DFT results

rev-vdW-DF2 gives PbBrF [P4/nmm] a volume of 22.3 Å³/atom. Experiment gives it a volume of 22.10 Å³/atom (diffraction).
B3LYP predicts that C$_{2}$GeTi$_{3}$ MAX phase has a volume of 12.5 Å³/atom.